DFT results

Within r2SCAN, MgGa2 (I4/mmm) is found to have a volume per atom of 18 Å³ per atom. Measurements on MgGa2 (P63/mmc) find a volume of 19.01 Å³/atom (diffraction).
PdSi3P2 (P1) was studied in HSE06, where its volume per atom equals 17 Å³ per atom.
MgAuIn (F-43m) was studied in MACE-MPA-0 (machine-learned potential), where its volume per atom equals 23 Å³ per atom.
Within PBEsol, Nb2Co2GaSb (I-42d) is found to have a volume per atom of 16 Å³ per atom.
Sc3RhNi2Sn3 (P-62m) was studied in r²SCAN+rVV10, where its volume per atom equals 18 Å³ per atom.
CrIr2Pd (R-3m) was studied in PET-OMat-S (machine-learned potential), where its volume per atom equals 14 Å³ per atom.
Ca2ZrO4 (Pbam) was studied in SevenNet-l3i5 (machine-learned potential), where its volume per atom equals 14 Å³ per atom.
PrZnSbO (P4/nmm) was studied in r2SCAN (remark: doubtful: the cell isn't fully relaxed), where its volume per atom equals 21 Å³ per atom.
Sr4Cd2Bi3Sb (Cm) was studied in r2SCAN, where its volume per atom equals 35 Å³ per atom.
LaScO3 (lanthanum scandium oxide) (P-6m2) was studied in MACE-MPA-0 (machine-learned potential), where its volume per atom equals 19 Å³ per atom. In the lab, LaScO3 (Pnma) shows a volume of 13.31 Å³/atom (diffraction).
Within MACE-MPA-0 (machine-learned potential), ZrPt4Hg2Au2 (Imm2) is found to have a volume per atom of 18 Å³ per atom.
Ba2NH (P-3m1) was studied in MS1, where its volume per atom equals 23 Å³ per atom. As measured, Ba2NH (R-3m) has a volume of 23.97 Å³/atom (293 K, diffraction).
Within PBEsol, Ba3Hf2ZrP6 (C2/m) is found to have a volume per atom of 24 Å³ per atom.
Within r2SCAN, Hf4Mn2FeCo5 (C2/m) (remark: doubtful) is found to have a volume per atom of 14 Å³ per atom.
Within PBEsol, NbVAu (Cmmm) is found to have a volume per atom of 16 Å³ per atom.
Within r²SCAN-L, Co6TiSi4 (P-6m2) is found to have a volume per atom of 12 Å³ per atom.
Within HSE06, InGa2AlP2As2 (Fmm2) is found to have a volume per atom of 23 Å³ per atom.
Within r2SCAN, Sc3ZnC (Cmcm) is found to have a volume per atom of 18 Å³ per atom.
CaZnCdTeO6 (R3) was studied in HSE06, where its volume per atom equals 13 Å³ per atom.
Rb2LiCrI6 (P-3m1) was studied in LDA, where its volume per atom equals 34 Å³ per atom.
Mn12Al3Ga (Im-3m) was studied in PBEsol, where its volume per atom equals 12 Å³ per atom.
Within PET-OMat-S (machine-learned potential), WRu3Ge2 (P4/mmm) is found to have a volume per atom of 14 Å³ per atom.
Within MACE-MPA-0 (machine-learned potential), Ti4PbSiN2 (P2/m) is found to have a volume per atom of 14 Å³ per atom.
BaLiBiTe3 (P2_1/m) was studied in r2SCAN, where its volume per atom equals 35 Å³ per atom.